Calculated properties

- ordered SrSe$_{0.5}$Te$_{0.5}$ (space group R$\bar{3}$m, No. 166): PBEsol volume 32.8 Å³/atom
- SnZn$_{3}$Te$_{4}$ (space group P$\bar{4}$3m, No. 215): rev-vdW-DF2 volume 33.8 Å³/atom
- ordered InP$_{0.5}$As$_{0.5}$ (space group P3m1, No. 156), under biaxial strain of -1.2% in the (0001) plane: r2SCAN volume 26.6 Å³/atom
- Be$_{2}$C$_{3}$ (space group Pnnm, No. 58): PBEsol volume 8.1 Å³/atom
- vanadium phosphide (space group I4$_{1}$md, No. 109): HSE06 volume 12.8 Å³/atom; vs experiment: VP (P63/mmc): volume = 13.62 Å³/atom (diffraction)
- scheelite strontium tungstate, -1.6% strain applied along the [110] axis: PBEsol volume 14.3 Å³/atom
- Zn2OSe (space group P3m1), at 1 GPa: r2SCAN+D3(BJ) volume 16.5 Å³/atom
- NiAs-type magnesium selenide, under biaxial strain of +1.5% in the (0001) plane: HSE12 volume 20.7 Å³/atom
- MgAgCl$_{3}$ (space group R$\bar{3}$, No. 148): PET-OMAD-S+D3(BJ) (machine-learned potential) volume 20.8 Å³/atom
- H$_{2}$Sn$_{2}$SOI$_{2}$ (space group Cm, No. 8): r2SCAN+rVV10 volume 24.2 Å³/atom
- Te$_{2}$Se (space group P6$_{3}$mc, No. 186): BEEF-vdW volume 32.5 Å³/atom
- aluminum nitride (space group P4$_{2}$/mnm, No. 136), +3% strain applied along the [110] axis: PET-MAD-S 1.6 (machine-learned potential) volume 11.0 Å³/atom; vs experiment: unstrained AlN (P63mc): volume = 10.43 Å³/atom (diffraction)